Simulation summary

Compound & Space group & measured & Theory & Remark & Volume [Å³ per atom] \\
\hline
ordered Sr$_2$GaSi$_{0.5}$Ge$_{0.5}$N & Pm & - & SOGGA11 & - & 24.6 \\
Ca$_2$SCl$_2$ & R$\bar{3}$m & - & rev-vdW-DF2 & - & 25.5 \\
cubic Laves phase LaIr$_2$ & - & volume = 18.92 Å³/atom (diffraction) & r²SCAN & - & 19.0 \\
ordered In$_{0.25}$Al$_{0.5}$Ga$_{0.25}$P$_{0.75}$As$_{0.25}$ & Pm & - & HSE & - & 22.2 \\
lead tin selenide Pb$_2$SnSe$_3$ & Cmmm & - & r²SCAN & - & 28.8 \\
Hf2TaWSi2 & Pmn21 & - & r²SCAN & - & 16.9 \\
Ni2CuAgSn2 & Amm2 & - & GGA-PBEsol & - & 17.0 \\
hafnium tantalum niobium carbide Hf$_4$Ta$_2$NbC$_7$ & C2/m & - & rev-vdW-DF2 & - & 11.8 \\
hafnium tin sulfide HfSnS$_4$ & P2$_1$/m & - & HSE06+D3 & - & 23.2 \\
ordered HfCuGe$_{0.5}$Si$_{0.5}$Bi & P$\bar{4}$m2 & - & PET-OMat-S (machine-learned potential) & - & 19.7 \\
Ga$_6$N$_5$P & R3 & - & HSE & - & 12.7 \\
MgAsTe$_2$Br & C2/m & - & GAM & - & 34.8 \\
WO2F2 & Cc & - & r2SCAN+rVV10 & - & 12.3 \\
CdGeN$_2$ & I$\bar{4}$2d & - & r2SCAN+D3(BJ) & - & 12.9 \\
titanium selenide TiSe$_2$ & Fd$\bar{3}$m & TiSe2 (P-3m1): volume = 21.80 Å³/atom (diffraction) & GGA-PBEsol & - & 21.1 \\
ordered Zr$_{0.5}$Ti$_{0.5}$SiTe & P4mm & - & HSE & doubtful: it relaxed to a cell whose proportions differ from the given one's by over 8% & 21.7 \\
Y$_3$ScGeBiTe$_2$ & Pm & - & PET-MAD-S 1.6 (machine-learned potential) & - & 28.3 \\
Hf$_6$MnZn$_5$ intermetallic & Immm & - & SevenNet-l3i5 (machine-learned potential) & - & 17.7 \\
Ga$_2$S$_2$Te & I4$_1$md & - & r²SCAN & - & 26.0 \\
Ga$_7$N$_3$Sb$_2$As$_2$ & P1 & - & HSE & - & 18.2 \\
Nb2Ta3Al & R-3m & - & mBEEF & - & 17.5 \\
ordered PtIn$_{1.5}$Ga$_{0.5}$ & Pn$\bar{3}$m & - & r²SCAN & - & 20.9 \\
NbW2Mo & Immm & - & HSE & - & 16.1 \\
Fe$_4$Pt$_3$Co intermetallic & P$\bar{1}$ & - & EAM (force field) & - & 12.4 \\
Co$_2$NiGa$_3$ intermetallic & P$\bar{3}$m1 & - & GGA-PBEsol & - & 11.6 \\
ordered In$_{0.4}$Ga$_{0.2}$Al$_{0.4}$As & C2/m & - & PET-MAD-S 1.6 (machine-learned potential) & - & 20.2 \\
VS2 & R3m & - & rVV10 & - & 17.8 \\
Rh6CuAl5 & Cmmm & - & PET-MAD-S 1.6 (machine-learned potential) & - & 13.2 \\
C54 TiGe$_2$ & - & volume = 15.97 Å³/atom (diffraction) & r²SCAN & - & 15.8 \\
Rh$_3$Co$_2$Al$_5$ intermetallic & P2/m & - & GGA-PBEsol & - & 12.4 \\
Cs2TlSb & Imm2 & - & HSE & - & 46.6 \\
ordered Mg$_4$Ag$_3$Al$_{0.5}$Ga$_{0.5}$ & I4/mmm & - & SevenNet-l3i5 (machine-learned potential) & - & 18.8 \\